formula & space group & system & theory & remark & result & lab value \\
\hline
Sc4La3BiO12 & P1 & - & r2SCAN+D3(BJ)-ATM & - & average electronic part of the relative permittivity 4.857; mean long-wavelength refractive index 2.204 & - \\
ZrPd3 & Pm-3m & - & DFT (r2SCAN) & - & density of states within about 0.2 eV of the Fermi energy 0.415 states/eV per atom; Fermi-surface average of vF 2.568 10⁵ m/s; orientationally averaged unscreened plasma frequency 2.616 eV; direction-averaged ρλ 38.91 10⁻¹⁶ Ω m² & - \\
ordered In0.25Al0.75As0.5Sb0.5 & R3m & -1.5% biaxial strain in the (0001) plane & PET-OMAD-S (machine-learned potential) & without LO-TO splitting & ω_max(Γ) 352 1/cm & - \\
NaCdPO4 (sodium cadmium orthophosphate) & I-4 & +1.5% biaxial strain in the (100) plane & HLE16 & - & average electronic part of the relative permittivity 2.146; mean long-wavelength refractive index 1.465 & - \\
ordered Si0.5Ge0.5O2 & Cc & +0.8% biaxial strain in the (001) plane & DFT (r2SCAN) & without LO-TO splitting & ω_max(Γ) 1119 1/cm & - \\
InAsS & P21/m & - & DFT (PBEsol) & - & formation enthalpy -0.34 eV atom⁻¹ & - \\
HfGaSi & Imma & - & SG4 & - & calculated band gap Eg 0.00 eV & - \\
RuRhCdSn & F-43m & on the lattice of RuRhZnSn & DFT (r2SCAN) & without LO-TO splitting & ω_max(Γ) 235 1/cm & - \\
ZnAg3 & Pmmm & - & DFT (PBEsol) & without LO-TO splitting & ω_max(Γ) 174 1/cm & - \\
ordered BiAl0.75Ga0.25O3 & P-1 & - & OFR2 & - & volume per atom 11.0 Å³ per atom & - \\
BiO2 (bismuth tetroxide) & C2/c & - & DFT (PBEsol) & - & wavenumber of the lowest-lying optical phonon at the Brillouin zone centre (negative if imaginary) 51.53 1/cm; average electronic part of the relative permittivity 7.425; mean long-wavelength refractive index 2.725 & - \\
rock-salt SrS & Fm-3m & - & vdW-DF3-opt1 & - & volume per atom 26.6 Å³ per atom & volume 27.14 Å³/atom (diffraction) \\
Ni6In5Sn & R32 & +2.25% shear strain between [0001] and [1-100] & DFT (r2SCAN) & - & calculated band gap Eg 0.00 eV & - \\
HfRh2Ni & P4/mmm & - & hybrid DFT (HSE06) & - & wavenumber of the lowest-lying optical phonon at the Brillouin zone centre (negative if imaginary) 138.2 1/cm & - \\
4H-zinc(II) sulfide & - & +2% uniaxial strain along [11-20], other dimensions held & DFT (PBEsol) & - & wavenumber of the lowest-lying optical phonon at the Brillouin zone centre (negative if imaginary) 55.53 1/cm; average electronic part of the relative permittivity 6.070; mean long-wavelength refractive index 2.464 & unstrained ZnS (phase not stated): electronic permittivity 5; unstrained ZnS (sphalerite, F-43m): refractive index 2.37 (at 589 nm) \\
ordered Zr0.5Ti0.5N & R-3m & - & hybrid DFT (HSE06) & doubtful: it includes the strain energy of another functional's geometry & formation enthalpy -1.79 eV atom⁻¹ & - \\
Al4P2AsSb & Amm2 & - & N12 & - & formation enthalpy -0.29 eV atom⁻¹ & - \\
4H-gallium(II) selenide & - & - & evGW0@r2SCAN & - & calculated band gap Eg 1.93 eV & GaSe (P63mc): band gap 2.3 eV (film, 3 layers, 77 K, scanning tunnelling spectroscopy) \\
Ir2ZnGa & P4/mmm & - & DFT (r2SCAN) & doubtful & Fermi-surface average of vF 10.66 10⁵ m/s & - \\
Cs2AuH & R-3m & - & DFT (r2SCAN) & - & average electron effective mass 0.40 m₀ & - \\
In2Ga3P3TeSe2 & Pmm2 & - & SCAN & doubtful: it includes the strain energy of another functional's geometry & formation enthalpy -0.46 eV atom⁻¹ & - \\
MgTiRhGa & F-43m & - & TPSSh & - & calculated band gap Eg 1.17 eV & - \\
RhCu2 & P-3m1 & - & rSCAN & - & density of states within about 0.2 eV of the Fermi energy 0.826 states/eV per atom; Fermi-surface average of vF 3.775 10⁵ m/s & - \\
Ba2AlNbO6 & Fm-3m & - & DFT (r2SCAN) & - & θD from the mean sound velocity 572.6 K & - \\